First-principles data

1. Y2FeO4 (I4/mmm): SevenNet-l3i5 (machine-learned potential) (remark: without LO-TO splitting) top optical phonon 701 cm⁻¹
2. S (I4/mmm), at 3 GPa: r²SCAN+D3(BJ) (remark: without LO-TO splitting) top optical phonon 759 cm⁻¹ [observed: S (Fddd) at ambient pressure: highest zone-centre phonon = 477 cm⁻¹ (the highest of the modes with A_g symmetry, below 20 K, by vibrational spectroscopy)]
3. C₇H₄Br₂Se (P2₁/m, #11): rVV10 (remark: without LO-TO splitting) top optical phonon 3117 cm⁻¹
4. Ca₂Au₄AgSn₃ (P4̄m2, #115): PET-OMat-S (machine-learned potential) (remark: without LO-TO splitting) top optical phonon 184 cm⁻¹